Benchmark for C3H5NO3 (P21/c)

Volume
- calculated, r²SCAN+rVV10: 8.45 Å³/atom
- expt.: 9.04 Å³/atom (105 K, diffraction)